| Compound | Space group | Case | Method | Remark | Result | measured |
|---|---|---|---|---|---|---|
| PbSe (lead selenide) | Cmcm | - | rev-vdW-DF2 | - | crystallographic density Dx 8.286 g/cm3; average nearest-neighbour interatomic distance 2.846 angstrom; unit-cell parameter a 4.281 angstrom; cell parameter along the b axis 11.98 angstrom; c lattice constant 4.472 angstrom; average of the 5 shortest interatomic distances from the Pb site 3.046 angstrom | PbSe (Fm-3m): density 8.3 g/cm³ |
| HfWC2 | P4/mmm | - | GGA-PBE | - | crystallographic density Dx 14.13 g/cm3; average nearest-neighbour interatomic distance 2.237 angstrom; unit-cell parameter a 3.186 angstrom; c lattice constant 4.474 angstrom; average of the 6 shortest interatomic distances from the W site 2.247 angstrom | - |
| double perovskite barium magnesium tungstate | - | under biaxial strain of +0.8% in the (001) plane | GGA-PBEsol | - | crystallographic density Dx 7.241 g/cm3; average nearest-neighbour interatomic distance 2.134 angstrom; distance from tungsten to the closest atom in its first coordination shell 1.930 angstrom; maximum first-shell W–neighbour separation r_max 1.939 angstrom; lattice strain Δd/d0 of the (001) planes -0.631 % | - |
| ZrNbN2 | P4/mmm | - | GGA-PBEsol | - | crystallographic density Dx 7.922 g/cm3; average nearest-neighbour interatomic distance 2.232 angstrom; unit-cell parameter a 3.156 angstrom; c lattice constant 4.463 angstrom; average of the 6 shortest interatomic distances from the Zr site 2.232 angstrom | - |
| rutile hafnium oxide | - | - | GGA-PBEsol | - | crystallographic density Dx 9.335 g/cm3; average nearest-neighbour interatomic distance 2.084 angstrom; unit-cell parameter a 4.830 angstrom; c lattice constant 3.210 angstrom; average of the 6 shortest interatomic distances from the Hf site 2.085 angstrom | HfO2 (phase not stated): density 10.2 g/cm³ |
| wurtzite indium arsenide | P63mc | - | GGA-PBEsol | - | crystallographic density Dx 5.585 g/cm3; average nearest-neighbour interatomic distance 2.634 angstrom; unit-cell parameter a 4.296 angstrom; c lattice constant 7.058 angstrom; average of the 4 shortest interatomic distances from the As site 2.636 angstrom | a = 4.274 Å (wurtzite); InAs (phase not stated): density 5.67 g/cm³ (single crystal, 4 K) |
| Al2AsP | P-4m2 | - | GGA-PBE | - | crystallographic density Dx 3.000 g/cm3; average nearest-neighbour interatomic distance 2.417 angstrom; unit-cell parameter a 3.972 angstrom; c lattice constant 5.609 angstrom; average of the 4 shortest interatomic distances from the P site 2.403 angstrom | - |
| cubic perovskite TaAgO3 | - | - | GGA-PBEsol | - | crystallographic density Dx 9.164 g/cm3; average nearest-neighbour interatomic distance 2.132 angstrom; unit-cell parameter a 3.937 angstrom; average of the 12 shortest interatomic distances from the Ta site 2.784 angstrom | TaAgO3 (perovskite type): density 9.244 g/cm³ (X-ray cell volume) |
| MoZrTiN3 | P3m1 | - | GGA-PBEsol | - | crystallographic density Dx 7.453 g/cm3; average nearest-neighbour interatomic distance 2.152 angstrom; unit-cell parameter a 3.071 angstrom; c lattice constant 7.561 angstrom; average of the 6 shortest interatomic distances from the Mo site 2.169 angstrom | - |
| Nb4NiSi | P4/mcc | - | GGA-PBE | - | crystallographic density Dx 7.895 g/cm3; average nearest-neighbour interatomic distance 2.579 angstrom; unit-cell parameter a 6.227 angstrom; c lattice constant 4.972 angstrom; average of the 10 shortest interatomic distances from the Ni site 2.598 angstrom | - |
| Ca3SiSe | P3m1 | - | GGA-PBE | - | crystallographic density Dx 2.599 g/cm3; average nearest-neighbour interatomic distance 2.968 angstrom; unit-cell parameter a 4.712 angstrom; c lattice constant 7.552 angstrom; average of the 10 shortest interatomic distances from the Ca site 3.306 angstrom | - |
| fcc chromium dihydride | - | - | GGA-PBE | not the ground state | crystallographic density Dx 5.182 g/cm3; average nearest-neighbour interatomic distance 1.778 angstrom; unit-cell parameter a 4.106 angstrom; average of the 8 shortest interatomic distances from the Cr site 1.778 angstrom | - |
| HfTe2 | P-3m1 | - | GGA-PBEsol | - | crystallographic density Dx 8.387 g/cm3; average nearest-neighbour interatomic distance 2.860 angstrom; unit-cell parameter a 3.872 angstrom; c lattice constant 6.613 angstrom; average of the 6 shortest interatomic distances from the Hf site 2.860 angstrom | a = 3.951, c = 6.658 Å |
| PtCu2Al2 | R3m | - | GGA-PBEsol | - | crystallographic density Dx 9.144 g/cm3; average nearest-neighbour interatomic distance 2.559 angstrom; unit-cell parameter a 2.786 angstrom; c lattice constant 30.48 angstrom; average of the 12 shortest interatomic distances from the Pt site 2.710 angstrom | - |
| WP (tungsten phosphide) | P63/mmc | - | r²SCAN | - | crystallographic density Dx 12.34 g/cm3; average nearest-neighbour interatomic distance 2.458 angstrom; unit-cell parameter a 3.223 angstrom; c lattice constant 6.426 angstrom; shortest W–X distance (X any atom) 2.458 angstrom | WP (MnP-type, Pnma): density 12.3 g/cm³ |
| Pb3NiTe4 | R3m | - | rev-vdW-DF2 | - | crystallographic density Dx 7.947 g/cm3; average nearest-neighbour interatomic distance 2.906 angstrom; unit-cell parameter a 4.208 angstrom; c lattice constant 48.68 angstrom; average of the 6 shortest interatomic distances from the Pb site 3.256 angstrom | - |
| PbWSe4 | P2/m | - | rev-vdW-DF2 | - | crystallographic density Dx 7.949 g/cm3; average nearest-neighbour interatomic distance 2.596 angstrom; unit-cell parameter a 5.736 angstrom; cell parameter along the b axis 3.525 angstrom; c lattice constant 7.341 angstrom; conventional unit-cell parameter β 95.85 ° | - |
| Be3P2 (beryllium phosphide) | Ia-3 | - | r²SCAN | - | crystallographic density Dx 2.231 g/cm3; average nearest-neighbour interatomic distance 2.176 angstrom; unit-cell parameter a 10.20 angstrom; average of the 4 shortest interatomic distances from the Be site 2.200 angstrom | density 2.234 g/cm³ (Mn2O3 type), a = 10.17 Å (cubic, anti-Mn2O3 type) |
| VNbS4 | P2/m | - | GGA-PBEsol | - | crystallographic density Dx 4.372 g/cm3; average nearest-neighbour interatomic distance 2.345 angstrom; unit-cell parameter a 5.298 angstrom; cell parameter along the b axis 3.229 angstrom; c lattice constant 6.042 angstrom; conventional unit-cell parameter β 90.38 ° | - |
| Ge2As2O5 | P-3m1 | - | rev-vdW-DF2 | - | crystallographic density Dx 5.249 g/cm3; average nearest-neighbour interatomic distance 2.212 angstrom; unit-cell parameter a 3.271 angstrom; c lattice constant 12.81 angstrom; average of the 3 shortest interatomic distances from the As site 2.073 angstrom | - |
| HgS (mercury sulfide) | P63mc | - | GGA-PBEsol | - | crystallographic density Dx 7.564 g/cm3; average nearest-neighbour interatomic distance 2.549 angstrom; unit-cell parameter a 4.165 angstrom; c lattice constant 13.60 angstrom; average of the 4 shortest interatomic distances from the Hg site 2.550 angstrom | HgS (alpha, P3121): density 8.1 g/cm³ (298 K) |
| ordered Ga0.25Al0.75N | P-43m | under biaxial strain of +2% in the (001) plane | GGA-PBE | - | crystallographic density Dx 3.860 g/cm3; average nearest-neighbour interatomic distance 1.926 angstrom; distance from nitrogen to the closest atom in its first coordination shell 1.918 angstrom; maximum first-shell N–neighbour separation r_max 1.980 angstrom; lattice strain Δd/d0 of the (001) planes -2.185 % | - |
| ordered Sn0.125Si0.875 | Amm2 | - | r²SCAN | - | crystallographic density Dx 3.011 g/cm3; average nearest-neighbour interatomic distance 2.381 angstrom; unit-cell parameter a 3.939 angstrom; cell parameter along the b axis 7.896 angstrom; c lattice constant 11.18 angstrom; average of the 4 shortest interatomic distances from the Sn site 2.521 angstrom | - |
| ZrTa2C3 | P-3m1 | - | r²SCAN | - | crystallographic density Dx 11.56 g/cm3; average nearest-neighbour interatomic distance 2.254 angstrom; unit-cell parameter a 3.207 angstrom; c lattice constant 15.78 angstrom; average of the 6 shortest interatomic distances from the Zr site 2.327 angstrom | - |
| MgSnSb2 | Ima2 | - | GGA-PBE | - | crystallographic density Dx 5.809 g/cm3; average nearest-neighbour interatomic distance 2.989 angstrom; unit-cell parameter a 6.266 angstrom; cell parameter along the b axis 8.374 angstrom; c lattice constant 8.423 angstrom; average Sb-site bond length (first coordination sphere) 3.058 angstrom | - |
| hexagonal C40 titanium disilicide | - | - | GGA-PBEsol | - | crystallographic density Dx 4.152 g/cm3; average nearest-neighbour interatomic distance 2.562 angstrom; unit-cell parameter a 4.690 angstrom; c lattice constant 6.554 angstrom; average of the 10 shortest interatomic distances from the Ti site 2.656 angstrom | TiSi2 (P6422): a = 4.71, c = 6.53 Å (film, convergent-beam electron diffraction with pattern matching); TiSi2 (orthorhombic, Fddd): density 4150 kg/m³, or 4.15 g/cm³ |
| KAlHf2O6 | P4/mmm | - | GGA-PBEsol | - | crystallographic density Dx 6.624 g/cm3; average nearest-neighbour interatomic distance 2.149 angstrom; unit-cell parameter a 4.024 angstrom; c lattice constant 8.034 angstrom; average of the 12 shortest interatomic distances from the Al site 2.662 angstrom | - |
| Ta2O5 (tantalum pentoxide) | C2/m | initialized in the C2 phase | LDA | - | crystallographic density Dx 7.988 g/cm3; average nearest-neighbour interatomic distance 1.911 angstrom; unit-cell parameter a 7.074 angstrom; cell parameter along the b axis 7.546 angstrom; c lattice constant 3.778 angstrom; conventional unit-cell parameter β 114.3 ° | Ta2O5 (phase not stated): density 8.2 g/cm³ (given as specific gravity) |
| BSb (boron antimonide) | P-6m2 | - | rev-vdW-DF2 | - | crystallographic density Dx 4.803 g/cm3; average nearest-neighbour interatomic distance 2.156 angstrom; unit-cell parameter a 3.735 angstrom; c lattice constant 7.587 angstrom; average of the 3 shortest interatomic distances from the Sb site 2.156 angstrom | - |
| GeGa2S4 | R-3m | - | rev-vdW-DF2 | - | crystallographic density Dx 4.206 g/cm3; average nearest-neighbour interatomic distance 2.479 angstrom; unit-cell parameter a 3.620 angstrom; c lattice constant 35.51 angstrom; average S-site bond length (first coordination sphere) 2.564 angstrom | - |
| Cd5Ga3 | Pmmm | - | GGA-PBEsol | - | crystallographic density Dx 7.986 g/cm3; average nearest-neighbour interatomic distance 2.981 angstrom; unit-cell parameter a 3.178 angstrom; cell parameter along the b axis 4.178 angstrom; c lattice constant 12.08 angstrom; average of the 12 shortest interatomic distances from the Cd site 3.057 angstrom | - |
| Pd3Pt3GeSi2 | P-6 | - | GGA-PBE | - | crystallographic density Dx 12.70 g/cm3; average nearest-neighbour interatomic distance 2.500 angstrom; unit-cell parameter a 6.552 angstrom; c lattice constant 3.634 angstrom; average of the 4 shortest interatomic distances from the Pt site 2.475 angstrom | - |